formula  space group  method  remark  formation energy from the elements [eV atom⁻¹]  experiment
NbSeF2  P4/mmm  SevenNet-l3i5 (machine-learned potential)  -  -1.90  -
Cu4BN2Cl  P4/mmm  PBEsol  -  0.14  -
GeSb2S4  R3m  MACE-MPA-0 (machine-learned potential)  doubtful: it includes the strain energy of another functional's geometry  -0.18  -
WSnS2Te2  P-6m2  rev-vdW-DF2  -  -0.16  -
PTaO4  Cmmm  MACE-MPA-0+D3(BJ) (machine-learned potential)  -  -2.09  -
Ti3TaNb4Ru8  P4mm  PBE  -  -0.43  -
MnFePtNi5  Immm  MACE-MPA-0 (machine-learned potential)  -  -0.16  -
orthorhombic mercury oxide  -  PBE+D3(BJ)  -  -0.33  formation enthalpy = -21.7 kcal/mol, or -0.471 eV/atom (montroydite, red form)
Y2CoTiO6  Fm-3m  PBEsol  -  -2.68  -
NbW2MoS8  Pmm2  PBEsol  doubtful: it includes the strain energy of another functional's geometry  -0.99  -
RbH8AlN4  P4/n  PW91  doubtful: it includes the strain energy of another functional's geometry  -0.52  -
Li2Ca  Fd-3m  PBEsol  -  -0.02  Li2Ca (P63/mmc): formation enthalpy = -8.701 kJ/mol, or -0.03006 eV/atom (solution calorimetry in liquid Sn)
AuIn2  P-3m1  PBE  -  -0.10  AuIn2 (Fm-3m): formation enthalpy = -18 kcal/mol (298.15 K)
Mn6IrPd  P-6m2  r²SCAN  doubtful: a missing or small moment may come from starting with too little spin, or none  0.28  -
In2GaSb2As  Cm  PBE  -  -0.17  -
TaWGe4  Cmmm  PBE  -  -0.05  -